DFT results

[DFT-LDA] MgPb3Se2Te2 (R3m), neutral tellurium on the lead site (site 2 of 3), 32-atom simulation cell: theoretical widest gap near the Fermi level = 0.221 eV, theoretical gap between filled and empty levels = 0.221 eV
[DFT-LDA] CrSbSe3 (Pnma): theoretical widest gap near the Fermi level = 0.429 eV, theoretical gap between filled and empty levels = 0.429 eV [measured: band gap = 0.7 eV (polycrystal, resistivity against temperature)]
[revPBE0] Ruddlesden-Popper Ba2SnO4, carbon at the oxygen position (next to 1 Sn), 25% C substitution: theoretical widest gap near the Fermi level = 2.244 eV, theoretical gap between filled and empty levels = 2.244 eV, net spin moment of the cell = 2 μB, largest spin moment on one atom = 0.772 μB
[DFT-LDA] Cs2Zn3S4 (Ibam), neutral S vacancy, 36-atom cell: theoretical widest gap near the Fermi level = 2.022 eV, theoretical gap between filled and empty levels = 2.022 eV
[AK13] Cs2U2O7 (C2/m): theoretical widest gap near the Fermi level = 1.746 eV, theoretical gap between filled and empty levels = 1.746 eV
[HSE] La2Zr2GeO9 (C2/m): theoretical widest gap near the Fermi level = 5.553 eV, theoretical gap between filled and empty levels = 5.553 eV
[N12] zircon-type LuVO4 (I41/amd): theoretical widest gap near the Fermi level = 2.922 eV, theoretical gap between filled and empty levels = 2.922 eV [measured: band gap = 3.76 eV (optical absorption)]
[HSE06+SOC] NaICl2 (P63/mmc): theoretical widest gap near the Fermi level = 2.186 eV, theoretical gap between filled and empty levels = 2.186 eV
[r2SCAN+rVV10] TlSnGaF6 (P3), lead at the tin position, 1 in every 6 substituted: theoretical widest gap near the Fermi level = 4.640 eV, theoretical gap between filled and empty levels = 4.640 eV
[HSE] GaAl7N8 (Fmm2), neutral aluminum vacancy (site 2 of 4), 48-atom simulation cell: theoretical widest gap near the Fermi level = 3.449 eV, net spin moment of the cell = 1 μB, largest spin moment on one atom = 0.428 μB
[HSE] Ag2TeS3 (Cc), manganese at the silver position (site 1 of 2), 1 in every 12 substituted: theoretical widest gap near the Fermi level = 0.558 eV, theoretical gap between filled and empty levels = 0.476 eV, net spin moment of the cell = 4 μB, largest spin moment on one atom = 4.353 μB
[DD-r2SCANH] Zr3S4Se2 (P-3m1), neutral zirconium vacancy (next to 6 S), 36-atom simulation cell (remark: doubtful: the moment doesn't fit the electron count, so bands are partly filled on this k-mesh): theoretical widest gap near the Fermi level = 0.504 eV, theoretical gap between filled and empty levels = 0.000 eV, net spin moment of the cell = 0.999 μB, largest spin moment on one atom = 0.100 μB
[HSE06+D3(BJ)] Te2Br (Pnma): theoretical widest gap near the Fermi level = 0.667 eV, theoretical gap between filled and empty levels = 0.667 eV [measured: Te2Br (phase not stated): band gap = 0.6 eV (single crystal, electrical conductivity vs temperature)]
[r2SCAN+SOC] Ag3VTe4 (P-43m), arsenic at the tellurium position, 1 in every 16 substituted: theoretical widest gap near the Fermi level = 0.448 eV, theoretical gap between filled and empty levels = 0.000 eV
[GGA-PBEsol] ZrNbO4 (C2/m): theoretical widest gap near the Fermi level = 2.395 eV, theoretical gap between filled and empty levels = 0.000 eV
[DFT-LDA] Mg2HgS3 (Fdd2), antimony at the mercury position, 1 in every 4 substituted (remark: doubtful): theoretical widest gap near the Fermi level = 0.761 eV
[r2SCAN0] α-SrSiO3, nickel at the silicon position (site 2 of 2), 1 in every 6 substituted (remark: doubtful): theoretical widest gap near the Fermi level = 3.287 eV
[SCAN+rVV10] LaMoO4F (C2/m), sulfur at the oxygen position (site 1 of 3), 1 in every 16 substituted: theoretical widest gap near the Fermi level = 3.144 eV, theoretical gap between filled and empty levels = 3.144 eV
[HSE] Rb2ThCl2I4 (C2/m), neutral Th vacancy, 36-atom cell: theoretical widest gap near the Fermi level = 2.487 eV, theoretical gap between filled and empty levels = 2.487 eV
[HSE06+D3(BJ)] In5Ga3Te2Se6 (P3m1): theoretical widest gap near the Fermi level = 0.738 eV, theoretical gap between filled and empty levels = 0.738 eV
[r2SCAN0] Ga5Al3P2As6 (Pm): theoretical widest gap near the Fermi level = 2.814 eV, theoretical gap between filled and empty levels = 2.814 eV
[HISS] Y3MoO6 (R-3): theoretical widest gap near the Fermi level = 3.871 eV, theoretical gap between filled and empty levels = 3.871 eV, largest spin moment on one atom = 2.052 μB
[HSE] InGa3P3Sb (Pmm2): theoretical widest gap near the Fermi level = 0.621 eV, theoretical gap between filled and empty levels = 0.621 eV
[r2SCAN+D3(BJ)] InGaAlSb3 (P2), thallium at the indium position, 1 in every 4 substituted: theoretical widest gap near the Fermi level = 0.558 eV, theoretical gap between filled and empty levels = 0.558 eV